* MgAlB4 in P6/mmm, 2 + 2 superlattice: PBEsol N(E) within ~0.4 eV of EF 0.125 states/eV per atom
* BaAu2Sn2 in P21/m: BEEF-vdW (remark: doubtful) N(E) within ~0.2 eV of EF 0.503 states/eV per atom
* CdZnSi₂P₃As in P1, no. 1: r²SCAN hole effective mass (harmonic mean over directions) 0.296 mₑ, highest Γ-point phonon frequency of the simulation cell 480.3 cm⁻¹, energy of mixing ΔE_mix (reference states: Zn₂Si₂P₃As and Cd₂Si₂P₃As, both in space group C2) 13.15 meV/atom
* Pd₃ZrSi₂ in P6/mmm, no. 191: BEEF-vdW formation enthalpy -0.47 eV/atom
* HfAg₂LiNaS₄ in P4̄2m, no. 111: r²SCAN+D3(BJ) formation enthalpy -1.14 eV/atom
* Ga₅In₂Sb₇ in R3m, no. 160: HSE06 formation enthalpy -0.22 eV/atom
* AlLaTe₂ in Pm, no. 6: MN15-L calculated Eg 0.53 eV
* CaICl in C2/m: r²SCAN+D3(BJ) highest Γ-point phonon frequency of the simulation cell 262.8 cm⁻¹, energy of mixing ΔE_mix (reference states: CaI₂ and CaCl₂, both in space group R3̄m) 8.338 meV/atom
* Pt₂HfS₂Se₄ in Cm, no. 8: optB88-vdW calculated Eg 0.52 eV
* MgBaB₂O₅ in C2, no. 5: AK13 calculated Eg 6.96 eV
* Al₅ScN₆ in P4̄m2, no. 115, under biaxial strain of +1.6% in the (110) plane, other dimensions fixed: r²SCAN calculated Eg 3.08 eV
* hexagonal FeInO₃, at 9 GPa: HSE06 (remark: not the ground state; without LO-TO splitting) highest optical phonon frequency at Γ 709 cm⁻¹
* ZnSrSeO₅ in C2/c, no. 15: PBEsol formation enthalpy -1.50 eV/atom
* Li3UO4 in I4/mmm, +1% uniaxial strain along [100]: OFR2 magnetic moment per atom 0.12 μB per atom
* RhAsSe in P2₁3, no. 198, at 20 GPa: r²SCAN+D3(BJ) lowest ω_opt(Γ) (< 0 if imaginary) 138.8 cm⁻¹, average ε∞ 16.75, long-wavelength refractive index n∞ averaged over polarisation directions 4.093, optical anisotropy Δn (ne − no) 0.000
* ZrRb₂ClBr₅ in I4mm, no. 107: PBEsol volume 32.6 Å³ per atom
* tetragonal YNbO4 in I41/a, -1.5% uniaxial strain along [001]: mTASK calculated lowest direct bandgap 5.270 eV [experimental value: unstrained YNbO4 (monoclinic fergusonite, C2/c): band gap 4.56 eV (powder, 300 K, diffuse reflectance)]
* ZnMgTe₂ in P4̄m2, no. 115, under biaxial strain of +1.5% in the (100) plane, other dimensions fixed: HSE06 calculated Eg 2.32 eV
* CdMg₂CaO₄ in Cmmm, no. 65: LC-ωPBE calculated Eg 9.27 eV
* Rh₆TiV in P4/mmm, no. 123: PBEsol (remark: without LO-TO splitting) highest optical phonon frequency at Γ 260 cm⁻¹
* Ba2AgAuSb2 in Pc: r²SCAN volume 31.7 Å³ per atom
* SnInSb in P3m1, no. 156: SevenNet-0 (machine-learned potential) volume 30.4 Å³ per atom
* W2RuN in P-6m2: PBEsol lowest ω_opt(Γ) (< 0 if imaginary) 113.4 cm⁻¹, phonon-limited in-plane resistivity ρab at room temperature 25.77 μΩ cm, phonon-limited resistivity along the c axis at room temperature 30.84 μΩ cm, electron-phonon interaction constant lambda 0.605, electronic mean free path ℓ at room temperature 4.286 nm
* Li₂NaSb in Amm2, no. 38: PBEsol (remark: doubtful) hole effective mass (harmonic mean over directions) 0.459 mₑ